Calculated properties

r²SCAN predicts that V substituting for Pd in L10 MnPd (space group P4/mmm) (1 in 16) has a density of states N(E) averaged over approximately EF ± 0.4 eV of 0.415 states/eV per atom, a spin polarization P close to the Fermi level of 8.23 %, a total spin moment ms of the cell of 4.237 μ_B and a largest local spin magnetic moment μ_spin of 4.257 μ_B.

HSE06 gives FeGa (space group R-3m) a density of states N(E) averaged over approximately EF ± 0.4 eV of 0.258 states/eV per atom, a spin polarization P close to the Fermi level of -52.89 % and a largest local spin magnetic moment μ_spin of 2.875 μ_B.

HSE06 gives the neutral point defect Se_Sc (next to 1 Au and 5 Se) in monoclinic Sc4AuSe3 (space group P2/c) (periodic cell with 32 atoms) a density of states N(E) averaged over approximately EF ± 0.4 eV of 0.371 states/eV per atom.

r²SCAN+rVV10 gives the point defect Ti_V (site 1 of 2) in triclinic VSb2Se4 (space group P-1) (site fraction 1/4) a density of states N(E) averaged over approximately EF ± 0.4 eV of 0.264 states/eV per atom, a spin polarization P close to the Fermi level of 67.63 %, a total spin moment ms of the cell of 11 μ_B and a largest local spin magnetic moment μ_spin of 2.586 μ_B.

LDA gives a neutral Mo interstitial in Zr4MoIn3 (space group P4/mmm) (32-atom cell) a density of states N(E) averaged over approximately EF ± 0.4 eV of 0.618 states/eV per atom.

As measured, Ni3Al (Pm-3m) has an ordered moment of 0.075 μB (cubic Cu3Au type (L1_2), for Ni, magnetisation). LDA predicts that gamma′-Ni3Al (space group Pm-3m) has a density of states N(E) averaged over approximately EF ± 0.4 eV of 1.048 states/eV per atom, a spin polarization P close to the Fermi level of -15.94 % and a largest local spin magnetic moment μ_spin of 0.187 μ_B.

HISS gives a neutral Al vacancy in V3Al (space group Cmmm) (36-atom cell) a density of states N(E) averaged over approximately EF ± 0.4 eV of 0.718 states/eV per atom.

PBEsol predicts that tetragonal PdPtNi2Sn4 (space group P4mm) has a density of states N(E) averaged over approximately EF ± 0.4 eV of 0.376 states/eV per atom and an excess enthalpy over a mechanical mixture of P4mm PdNiSn2 and P4mm PtNiSn2 of 0.120 meV per atom.